PET-OMat-S (machine-learned potential) predicts that Sc₂Fe₂CSn₂ [C2/m] has a lowest optical phonon at the zone centre (negative if imaginary) of 85.29 cm⁻¹. rVV10 predicts that a nanosheet of Sb₂SeTe₂ [P2/m] (number of layers: 2) has an electron affinity of 4.84 eV. WC predicts that a neutral Rh interstitial in Cs3RhF6 [R-3] (30-atom cell) has a net spin moment of the cell of 1 μB and a largest spin moment on one atom of 0.889 μB. PBEsol gives a Co substitutional on Pt (Co_Pt) (next to 8 Cu and 4 Pt) in intermetallic Pt₅PdCu₆ [P2/m] (1 of 10 replaced) a density of states within about 0.4 eV of the Fermi level of 0.996 states/eV per atom, a spin polarisation near the Fermi level of -18.92 %, a net spin moment of the cell of 2.882 μB and a largest spin moment on one atom of 1.932 μB. HISS+SOC gives a (100) surface slab of CsHSe (~10 Å thick, indexed on the ordered crystal's axes, outermost Cs replaced by Na) an electron affinity of 2.04 eV. HSE06 gives an As substitutional on Ge (As_Ge) (site 4 of 12) in ordered Ge₀.₇₅Si₀.₂₅ [R3m] (1 of 36 replaced) (remark: doubtful) a calculated widest gap near the Fermi level of 0.660 eV. r2SCAN predicts that intermetallic Ag₅Cu₄ (010) [Fmmm] (t_film = 4.0 Å) has a surface energy of 1.22 J/m². vdW-DF2 gives Mg₄Se₃O [Pm3̄m] a calculated band gap of 1.39 eV. r2SCAN+D3(BJ) predicts that neutral Se on the Ag site (Se_Ag) in strontium yttrium silver selenide SrYAgSe₃ [C2/m] (36-atom supercell) has a net spin moment of the cell of 1 μB and a largest spin moment on one atom of 0.241 μB. r2SCAN gives intermetallic NbPtCu₃Ni [R3m] (remark: doubtful: the average over energy may be far from the value at the Fermi level itself, and can even change the other way) a density of states within about 0.4 eV of the Fermi level of 0.480 states/eV per atom. As measured, ZnO (P63mc) has a band gap of 3.4 eV. B1WC gives wurtzite ZnO [P63mc] a calculated band gap of 2.21 eV. LDA gives ordered GaSb₀.₈₇₅P₀.₁₂₅ [P3m1] (remark: doubtful: it includes the strain energy of another functional's geometry) a formation energy of -0.13 eV per atom. r2SCAN+rVV10 gives a neutral H interstitial in Ca2MnNi4As3 [P-4m2] (30-atom cell) (remark: not the ground state) a density of states within about 0.4 eV of the Fermi level of 0.583 states/eV per atom, a spin polarisation near the Fermi level of 4.95 %, a net spin moment of the cell of 11.84 μB and a largest spin moment on one atom of 3.877 μB. optB88-vdW gives YSc2Pd3 [P4/mmm] (remark: doubtful: it includes the strain energy of another functional's geometry) a formation energy of -0.96 eV per atom. PBEsol predicts that the (001) face of barium titanium oxide BaTiO₃ [C2/c] (t_film = 5.9 Å) has an ionization energy of 5.56 eV. r2SCAN gives intermetallic AgAuIn₂Sn₂ [P4̄m2] a volume of 24.7 Å³ per atom. Experimentally, bulk Sr2CeIrO6 (P21/c) has a band gap of 0.3 eV (activation fit to high-temperature resistivity). r2SCAN predicts that double perovskite Sr₂CeIrO₆ (010) (t_film = 5.8 Å) has a calculated band gap of 0.62 eV. r2SCAN gives a Cr substitutional on Mn (Cr_Mn) in barium manganese fluoride BaMnF₄ [Cmc2₁] (1 of 4 replaced) (remark: not the ground state; doubtful: two programs disagree under PBEsol) a calculated widest gap near the Fermi level of 1.760 eV and a calculated gap between filled and empty levels of 1.760 eV. MACE-MPA-0 (machine-learned potential) predicts that the magnesium hafnium oxide MgHf₂O₅ [Cmcm] has a bulk modulus of 133 GPa. LDA gives Cu₂AsSe₂S (010) [Cmc2₁] (t_film = 3.7 Å) (remark: doubtful: it includes the strain energy of another functional's geometry) a surface energy of 0.37 J/m². r2SCAN gives Nb₄AlC₂As (112̄0) [P6̄m2] (t_film = 4.8 Å) a work function of 3.88 eV. HSE06 predicts that intermetallic Ni₂Cu₂In₃ [Fmm2] has a calculated band gap of 0.00 eV. AM05 predicts that Zn₃AsCl₃ [Pm] has a calculated widest gap near the Fermi level of 1.148 eV and a calculated gap between filled and empty levels of 1.148 eV. HSE06 gives a Ge substitutional on Si (Ge_Si) in iridium nickel silicide Ir₃NiSi₂ [P4̄m2] (1 of 8 replaced) a substitution energy of 1.30 eV. HSE06 predicts that an Ag substitutional on Zn (Ag_Zn) in barium gold zinc phosphide Ba₃Au₂Zn₂P₄ [P3̄m1] (1 of 8 replaced) has a density of states within about 0.4 eV of the Fermi level of 0.055 states/eV per atom. AM05 gives the neutral Rb vacancy (V_Rb) in rubidium rhodium fluoride Rb₂RhF₆ [P3̄m1] (27-atom supercell) a net spin moment of the cell of 4 μB and a largest spin moment on one atom of 0.815 μB. In experiments on Bi2Se3 (tetradymite, R-3m), the band gap is 0.27 eV (298 K). WC predicts that the bismuth selenide Bi₂Se₃ [R3̄c] has a calculated widest gap near the Fermi level of 0.603 eV and a calculated gap between filled and empty levels of 0.603 eV. r2SCAN gives a Ti substitutional on Zr (Ti_Zr) in zirconium palladium germanide ZrPdGe [Pnma] (12.5% Ti-doped) a lattice constant a of 6.680 Å, a lattice constant b of 3.945 Å, a lattice constant c of 7.713 Å, a mean distance from the doped site to its 15 nearest neighbours of 3.076 Å and a change in volume per atom of -1.139 %. DD-PBE0 predicts that Zn₃SSe₂ [Cm] has a calculated widest gap near the Fermi level of 2.745 eV and a calculated gap between filled and empty levels of 2.745 eV. r2SCAN gives intermetallic Ta₄WMn₅ (101) [P4/mmm] (t_film = 11.8 Å) a work function of 3.98 eV. r2SCAN+D3(BJ) gives Sn substituting for Sc in ScSCl [Pmmn] (1 in 8) a lattice constant a of 3.705 Å, a lattice constant b of 5.122 Å, a lattice constant c of 7.346 Å, a mean distance from the doped site to its 6 nearest neighbours of 2.629 Å and a change in volume per atom of 1.522 %. r2SCAN gives the (100) face of barium lanthanum iron oxide BaLaFeO₄ [I4mm] (t_film = 7.5 Å) an ionization energy of 3.19 eV.